DFT results

BaGe3O4 in P-62c | evGW@r²SCAN | theoretical smallest valence-to-conduction band gap at the same k-point: 3.728 eV
lead tin magnesium telluride PbSn2MgTe4 in Pmm2 | DFT-r2SCAN | formation energy per atom: -0.47 eV/atom
Ti-Nb-Mo-Cu compound TiNbMoCu in Pmmm, under biaxial strain of +1.5% in the (001) plane | DFT-r2SCAN | lattice parameter along the a axis: 3.282 Å | lattice parameter b: 6.056 Å | c lattice constant: 12.68 Å | mass density: 7.913 g/cm³ | mean nearest-neighbour (NN) spacing: 2.723 Å | shortest Ti–neighbor distance in the first coordination shell: 2.693 Å
Zr-Ru-Fe compound Zr3Ru2Fe in P4/mmm, at a pressure of 12 GPa | DFT-PBEsol | net magnetization: 0.04 μ_B/atom
orthorhombic PbCsBr3, [010] axis strained uniaxially by -2.4% | DFT-PBEsol | average volume per atom: 36.5 Å3/atom [experiment: unstrained PbCsBr3 (Pnma): volume 39.83 Å³/atom (diffraction)]
Fe-Cu-Pd-Ni compound Fe6Cu3PdNi2 in P4/mmm | DFT-PBEsol | B_0: 192 GPa
V-Ir compound V2Ir in Fd-3m | DFT-PBEsol | formation energy per atom: -0.32 eV/atom
PbSb2O6 in P-31m, -3% biaxial strain in the (0001) plane | DFT-PBEsol | average volume per atom: 14.3 Å3/atom [experiment: unstrained PbSb2O6 (P-31m): volume 14.49 Å³/atom (diffraction)]
C5H3Br2N in Fmm2 | DFT (LDA) | minimum optical phonon frequency ω_min at the Γ point (imaginary modes negative): 37.71 cm^-1
cadmium strontium oxide CdSr4O5 in C2/m | DFT-PBEsol | theoretical band gap: 2.42 eV
Mg4Zn3O7 in R3m, -3% biaxial strain in the (11-20) plane | DFT-r2SCAN | electron band mass: 0.38 mₑ
TiPdAl in P63/mmc | DFT (LDA) | formation energy per atom: -0.74 eV/atom
In-Cu-Sn compound InCuSn8 in C222 | TM (remark: doubtful: it includes the strain energy of another functional's geometry) | formation energy per atom: -0.03 eV/atom
33R-SiC in R3m, at a pressure of 8 GPa | DFT-PBEsol | theoretical band gap: 1.87 eV [experiment: SiC (33R, R3m) at ambient pressure: band gap 3.0 eV (4.2 K)]
C4H10N2O2 in Pnma, under biaxial strain of -0.8% in the (100) plane | r²SCAN+D3(BJ) | hole conductivity effective mass (directional harmonic mean): 3.219 mₑ
Np-Al-Ga compound NpAlGa in P6/mmm | HISS | DOS near E_F (about ±0.4 eV): 0.499 states/eV per atom | DOS spin polarization near E_F: 18.67 % | maximum site-projected spin moment: 3.780 Bohr magnetons